First-principles data

ordered Ga<sub>0.5</sub>Al<sub>0.125</sub>In<sub>0.375</sub>P (No. 160) | MACE-MPA-0 (machine-learned potential) | shear modulus (Hill average): 37.73 GPa | Young's modulus (Hill average): 97.17 GPa | elastic constant C11: 129.6 GPa | elastic constant C12: 50.89 GPa | elastic constant C13: 45.73 GPa | elastic constant C33: 143.8 GPa
AlInO<sub>3</sub> (No. 221), on the lattice of YAlO3 | SevenNet-l3i5 (machine-learned potential) | shear modulus (Hill average): 85.34 GPa | Young's modulus (Hill average): 222.8 GPa | elastic constant C11: 292.4 GPa | elastic constant C12: 139.9 GPa | elastic constant C44: 91.99 GPa | Poisson's ratio (Hill average): 0.305
zinc-blende Sn<sub>0.5</sub>Ge<sub>0.5</sub> | DFT (r2SCAN) | shear modulus (Hill average): 36.75 GPa | Young's modulus (Hill average): 90.20 GPa | elastic constant C11: 89.52 GPa | elastic constant C12: 37.89 GPa | elastic constant C44: 46.56 GPa | Poisson's ratio (Hill average): 0.227
AlSb (F-43m), on the lattice of GaSb | DFT (PBEsol) | shear modulus (Hill average): 29.14 GPa | Young's modulus (Hill average): 75.10 GPa | elastic constant C11: 85.81 GPa | elastic constant C12: 45.91 GPa | elastic constant C44: 37.56 GPa; vs experiment: unstrained AlSb (F-43m): shear modulus 33 GPa (polycrystal, 298 K), Young's modulus 83 GPa (polycrystal, 298 K), C12 43.4 GPa; unstrained AlSb (sphalerite, F-43m): C11 89.39 GPa (300 K, ultrasonic wave propagation); unstrained AlSb (zinc blende, F-43m): C44 40.76 GPa (300 K)